Calculated properties

As measured, unstrained SiC (24-layer polytype, R3m) has a volume of 10.37 Å³/atom (diffraction).
Task: estimate the GFN1-xTB (tight binding) result for SiC in P42/mnm, tetragonal (+1.6% biaxial strain parallel to (001)).
Answer: atomic volume 12.1 Å³ per atom

Task: estimate the r²SCAN result for Zn7Se6Te in R3m.
Answer: average electron effective mass 0.12 mₑ